Calculated properties

Q: What does DFT (LDA) give for RbFeBr4 (P4/mmm, no. 123)?
A: The largest atomic spin magnetic moment is 3.333 μ_B.

Q: What does DFT-r2SCAN give for La2FeAlO6 (P4/mmm, no. 123) (remark: doubtful)?
A: The largest atomic spin magnetic moment is 3.921 μ_B.

Task: estimate the PBE+U result for NaNi5F12 (Cmmm, no. 65).
Answer: largest atomic spin magnetic moment 1.830 μ_B

Q: What does LDA+U give for Eu3In2O5F2 (I4/mmm, no. 139) (in the Ba3In2O5F2 lattice)?
A: The largest atomic spin magnetic moment is 6.775 μ_B.

Task: estimate the DFT-r2SCAN result for SrAgCrF6 (P-31c).
Answer: largest atomic spin magnetic moment 2.870 μ_B

Q: What does DFT-HSE06 give for RuNbO4 (Cmmm, no. 65)?
A: The largest atomic spin magnetic moment is 0.726 μ_B.

Task: estimate the DFT-HSE06 result for FeZn5O6 (Cm, no. 8).
Answer: largest atomic spin magnetic moment 3.312 μ_B

Task: estimate the PBE+U result for NaFeO2 (C2/m) (-1% biaxial strain in the (001) plane).
Answer: largest atomic spin magnetic moment 4.178 μ_B
Experiment gives unstrained NaFeO2 (β, Pna21) an ordered moment of 4.2 μB (for Fe, 290 K).

Task: estimate the PBE+U result for K2Cr2MnO7 (P21, no. 4).
Answer: largest atomic spin magnetic moment 4.530 μ_B

Task: estimate the PBE+U result for Na2LiCrO3 (P42/mnm, no. 136).
Answer: largest atomic spin magnetic moment 2.880 μ_B

Q: What does DFT-PBEsol give for RuV3O8 (Cmmm, no. 65) (remark: doubtful)?
A: The largest atomic spin magnetic moment is 0.274 μ_B.

Task: estimate the LDA+U result for CoBi2GeO6 (R3, no. 146) ((0001) biaxial strain, ε = -2.25%).
Answer: largest atomic spin magnetic moment 2.587 μ_B

Q: What does DFT-PBEsol give for NiAs-type CrSb (P63/mmc) (spins alternating (0001) planes)?
A: The largest atomic spin magnetic moment is 2.598 μ_B and the total energy with respect to the ferromagnetically initialized calculation is -123.6 meV per Cr atom.
As measured, CrSb (hexagonal, P63/mmc) has an ordered moment of 2.7 μB (for Cr, neutron diffraction).

Task: estimate the PBE+U result for Co2Zn2In2O7 (P63/mmc).
Answer: largest atomic spin magnetic moment 2.710 μ_B

Task: estimate the DFT-r2SCAN result for Li2MnOF3 (C2/m, no. 12).
Answer: largest atomic spin magnetic moment 3.790 μ_B

Q: What does DFT-PBEsol give for Li2TiMoO4 (P-6m2, no. 187) (in the Li2HfMoO4 lattice) (remark: doubtful)?
A: The largest atomic spin magnetic moment is 0.293 μ_B.

Task: estimate the DFT-PBE result for MnV2CSn (P4/mmm).
Answer: largest atomic spin magnetic moment 2.600 μ_B

Task: estimate the DFT-r2SCAN result for Co2Ta2VO8 (C2/c, no. 15).
Answer: largest atomic spin magnetic moment 2.650 μ_B

Task: estimate the DFT-r2SCAN result for K2Ni2Si2O7 (P-31m, no. 162).
Answer: largest atomic spin magnetic moment 1.710 μ_B

Task: estimate the DFT-r2SCAN result for FeCr2O5 (Amm2, no. 38).
Answer: largest atomic spin magnetic moment 4.130 μ_B

Task: estimate the PBE+U result for LiNi3O2F6 (P21/c, no. 14).
Answer: largest atomic spin magnetic moment 1.910 μ_B

Q: What does DFT-r2SCAN give for Co3AsO7 (R3m, no. 160)?
A: The largest atomic spin magnetic moment is 2.900 μ_B.

Task: estimate the PBE+U result for Sr2NiB2O6 (P21/c, no. 14).
Answer: largest atomic spin magnetic moment 1.770 μ_B

Task: estimate the PBE+U+D3(BJ) result for beta-Cu2P2O7 (C2/m, no. 12) ((100) biaxial strain, ε = +0.5%) (remark: not the ground state).
Answer: largest atomic spin magnetic moment 0.762 μ_B

Task: estimate the MS2 result for α-MnTe.
Answer: largest atomic spin magnetic moment 4.073 μ_B
Measurements on MnTe (P63/mmc) find an ordered moment of 4.62 μB (single crystal, for Mn, 2 K, single-crystal neutron diffraction).

Task: estimate the PW91 result for Cs2MoNaF6 (Fm-3m, no. 225).
Answer: largest atomic spin magnetic moment 2.517 μ_B

Q: What does DFT-PBEsol give for juangodoyite (Na2CuC2O6) (P21/c, no. 14)?
A: The largest atomic spin magnetic moment is 0.573 μ_B.

Q: What does DFT-PBEsol give for Li4VH4 (I4/m, no. 87) (remark: not the ground state)?
A: The largest atomic spin magnetic moment is 2.224 μ_B.

Q: What does revPBE give for K3CrF7 (P4/mbm, no. 127) (+3% uniaxial deformation along [100])?
A: The largest atomic spin magnetic moment is 1.856 μ_B.

Q: What does PBE+U give for CrFe2F9 (P-3m1, no. 164)?
A: The largest atomic spin magnetic moment is 4.430 μ_B.

Task: estimate the DFT-PBE result for La3TiAl2O9 (P4/mmm) (remark: doubtful).
Answer: largest atomic spin magnetic moment 0.535 μ_B

Q: What does DFT-HSE06 give for a two-dimensional crystal of RuFeCl6 (remark: doubtful)?
A: The largest atomic spin magnetic moment is 4.076 μ_B.